r²SCAN predicts that a (111) slab of tetragonal ordered Sr0.5Ca0.5O2 (P4/mmm, #123) (remark: perhaps lowered by a distortion) has a surface energy σ of 0.62 J m⁻².
HSE06 gives chalcopyrite MgSiAs2 (I-42d) a calculated E_g of 1.81 eV. Experimentally, it has a band gap of 1.83 eV.
UppASD on a fit to orders in HSE06 gives orthorhombic NaFe3O5 (Pnnm, #58) a Néel point adopted for the spin-dynamics calculation of 487 K, a highest magnon frequency at room temperature of 18.7 THz and a linewidth of the highest spin-wave mode at room temperature of 3.7 THz.
r²SCAN+rVV10 predicts that hexagonal Cs3OBr (P63/mmc, #194) has an atomic volume of 36.0 A^3/atom.